First-principles data

| Formula | Symmetry | System | Theory | Remark | Result | measured |
|---|---|---|---|---|---|---|
| trigonal ordered W₀.₅Mo₀.₅N | P3m1, #156 | at 2 GPa | revPBE | - | density of states within about 0.2 eV of the Fermi energy 0.353 states/eV per atom | - |
| VW4 | Fmmm | - | r2SCAN+rVV10 | - | density of states within about 0.2 eV of the Fermi energy 0.433 states/eV per atom | - |
| hexagonal Co₃Ir | P6̄m2, #187 | -1% (0001) biaxial strain | DFT-PBE | - | density of states within about 0.2 eV of the Fermi energy 1.192 states/eV per atom; average electron speed at the Fermi level 2.714 10⁵ m/s; electron spin polarization in an energy window around EF -4.54 %; largest local spin magnetic moment μ_spin 1.722 μ_B | - |
| trigonal AlAsGaN | P3m1, #156 | - | LAK | - | density of states within about 0.2 eV of the Fermi energy 0.073 states/eV per atom | - |
| Hf2NbO6 | P-3m1 | -3.6% uniaxial strain along [0001] | DFT-PBE | doubtful: the average over energy may be far from the value at the Fermi level itself, and can even change the other way | density of states within about 0.2 eV of the Fermi energy 0.717 states/eV per atom | - |
| tetragonal Al₃Co₃Ti₂ | P4̄m2, #115 | +1.5% (001) biaxial strain | DFT-PBE | - | density of states within about 0.2 eV of the Fermi energy 1.001 states/eV per atom; total energy per atom referenced to zero strain 3.170 meV/atom; mean in-plane normal stress in the tension-positive convention 2.407 GPa | - |
| rhombohedral MnNi | R3̄m, #166 | - | DFT-PBE | doubtful | density of states within about 0.2 eV of the Fermi energy 1.653 states/eV per atom; average electron speed at the Fermi level 2.782 10⁵ m/s | - |
| tetragonal Hf₂IPSi₂ | P4mm, #99 | - | AM05 | doubtful | density of states within about 0.2 eV of the Fermi energy 0.184 states/eV per atom | - |
| trigonal InSn | P3m1, #156 | - | DFT-r2SCAN | - | density of states within about 0.2 eV of the Fermi energy 0.468 states/eV per atom; average electron speed at the Fermi level 10.13 10⁵ m/s | - |
| trigonal PtSSe₃V | P3m1, #156 | -0.8% (0001) biaxial strain | DFT (LDA) | - | density of states within about 0.2 eV of the Fermi energy 0.402 states/eV per atom; electron spin polarization in an energy window around EF 64.37 %; largest local spin magnetic moment μ_spin 1.234 μ_B | - |
| hexagonal N₃Nb₂Ta | P6̄m2, #187 | +1.5% (0001) biaxial strain | LAK | - | density of states within about 0.2 eV of the Fermi energy 0.046 states/eV per atom | - |
| 1T-Se₂Ti | - | -1.2% (0001) biaxial strain | r2SCAN+rVV10 | - | density of states within about 0.2 eV of the Fermi energy 0.215 states/eV per atom; average electron speed at the Fermi level 3.807 10⁵ m/s; total energy per atom referenced to zero strain 3.351 meV/atom; mean in-plane normal stress in the tension-positive convention -1.871 GPa | - |
| nickeline (NiAs) | P63/mmc | on the lattice of MnAs | DFT-PBEsol | - | density of states within about 0.2 eV of the Fermi energy 0.556 states/eV per atom; average electron speed at the Fermi level 5.710 10⁵ m/s; largest local spin magnetic moment μ_spin 0.000 μ_B | - |
| trigonal CGe₃ | P3m1, #156 | at 12 GPa | DFT (LDA) | - | density of states within about 0.2 eV of the Fermi energy 0.205 states/eV per atom | - |
| Cl₂Fe | - | isolated sheet | DFT-PBEsol | - | density of states within about 0.2 eV of the Fermi energy 0.705 states/eV per atom; electron spin polarization in an energy window around EF -100 %; largest local spin magnetic moment μ_spin 3.452 μ_B | - |
| Ba2TiTaO6 | P4/mmm | +1% biaxial strain in the (001) plane, other dimensions held | DFT-PBEsol | - | density of states within about 0.2 eV of the Fermi energy 0.222 states/eV per atom; total energy per atom referenced to zero strain 3.208 meV/atom; mean in-plane normal stress in the tension-positive convention 4.308 GPa | - |
| AlI₂Pd₅ | - | isolated sheet | WC | - | density of states within about 0.2 eV of the Fermi energy 0.355 states/eV per atom | - |
| perovskite CaPdH3 | Pm-3m | - | DFT-PBE | - | density of states within about 0.2 eV of the Fermi energy 0.138 states/eV per atom | - |
| trigonal Hf₂SSe₂Te | P3m1, #156 | - | rev-vdW-DF2 | - | density of states within about 0.2 eV of the Fermi energy 0.162 states/eV per atom | - |
| tetragonal AlTi | P4/nmm, #129 | - | DFT-r2SCAN | - | density of states within about 0.2 eV of the Fermi energy 0.860 states/eV per atom | - |
| tetragonal S₅SbTa | I4mm, #107 | - | DFT-r2SCAN | - | density of states within about 0.2 eV of the Fermi energy 0.443 states/eV per atom | - |
| trigonal Hf₂SnTe₆ | P3̄m1, #164 | - | DFT-PBE | - | density of states within about 0.2 eV of the Fermi energy 0.297 states/eV per atom | - |
| epsilon-Fe | - | +2.25% (101̄0) biaxial strain | DFT-r2SCAN | doubtful | density of states within about 0.2 eV of the Fermi energy 1.255 states/eV per atom; average electron speed at the Fermi level 3.633 10⁵ m/s; total energy per atom referenced to zero strain 19.42 meV/atom; mean in-plane normal stress in the tension-positive convention 13.63 GPa | - |
| orthorhombic Si₆Ta₂Zr | C222, #21 | - | DFT-r2SCAN | - | density of states within about 0.2 eV of the Fermi energy 0.210 states/eV per atom | - |
| monoclinic BaBiO₃ | C2/m, #12 | +3% (100) biaxial strain | DFT-PBEsol | - | density of states within about 0.2 eV of the Fermi energy 0.037 states/eV per atom | - |
| L12 Fe₃Pt | Pm3̄m, #221 | - | RPBE | - | density of states within about 0.2 eV of the Fermi energy 1.099 states/eV per atom; average electron speed at the Fermi level 3.109 10⁵ m/s; electron spin polarization in an energy window around EF -64.79 %; largest local spin magnetic moment μ_spin 2.745 μ_B | ordered moment 2.7 μB (for Fe) |
| tetragonal CoO₆RuSb₂ | P4mm, #99 | - | LDA+U | - | density of states within about 0.2 eV of the Fermi energy 0.497 states/eV per atom; electron spin polarization in an energy window around EF -45.14 %; largest local spin magnetic moment μ_spin 2.733 μ_B | - |
| tetragonal Ni₂O₃S₃Y₂ | P4̄m2, #115 | - | PW91 | - | density of states within about 0.2 eV of the Fermi energy 0.335 states/eV per atom | - |
| Cr3C2N | P-62m | +1.6% biaxial strain in the (0001) plane | AM05 | doubtful | density of states within about 0.2 eV of the Fermi energy 0.389 states/eV per atom; total energy per atom referenced to zero strain 9.405 meV/atom; mean in-plane normal stress in the tension-positive convention 11.81 GPa | - |
| rhombohedral AgAl | R3̄m, #166 | initial structure: CuPt type | LAK | - | density of states within about 0.2 eV of the Fermi energy 0.296 states/eV per atom | - |
| hexagonal Fe₇Ni | P6̄m2, #187 | - | DFT-PBEsol | - | density of states within about 0.2 eV of the Fermi energy 1.244 states/eV per atom; electron spin polarization in an energy window around EF -4.36 %; largest local spin magnetic moment μ_spin 1.006 μ_B | - |
| HfZrNbN3 | P3m1 | +4.5% uniaxial strain along [0001] | DFT-PBE | - | density of states within about 0.2 eV of the Fermi energy 0.353 states/eV per atom; σ (uniaxial, tension positive) 13.49 GPa | - |